Task: estimate the DFT-LDA result for a (112̄0)-oriented surface of Ga₂PAs in P3m1 (t_film = 7.8 Å).
Answer: ionization potential 5.43 eV

Q: What does PBE+SOC give for a (111)-oriented surface of diamond-cubic Ge in Fd3̄m (d_slab = 16.4 Å, hydrogen termination)?
A: The ionization potential is 4.27 eV.

Task: estimate the PBE0@PBE result for a (112̄0)-oriented surface of Ca₂Cl₃Br in P6̄m2 (t_film = 7.1 Å).
Answer: ionization potential 7.63 eV

Q: What does HSE06@PBE give for a (112̄0)-oriented surface of alpha-GeTe (t_film = 6.2 Å)?
A: The ionization potential is 4.93 eV.

Task: estimate the DFT-LDA result for an isolated sheet of Sc₂Te₃ in R3̄m (layer count 3).
Answer: ionization potential 5.38 eV

Q: What does HSE06@PBE give for the (0001) surface of β-Ge3N4 in P63/m (6.2 Å film)?
A: The ionization potential is 7.01 eV.

Task: estimate the SCAN result for the (001) surface of TiO2 in Pnma (13.5 Å film).
Answer: ionization potential 6.91 eV
When TiO2 (P42/mnm) is measured, the ionisation energy is 7.57 eV (single crystal, (001) face, UPS work function plus XPS valence-band edge).

Q: What does DFT-LDA give for a (112̄0)-oriented surface of LiInTe₂ in P3m1 (t_film = 6.8 Å)?
A: The ionization potential is 5.39 eV.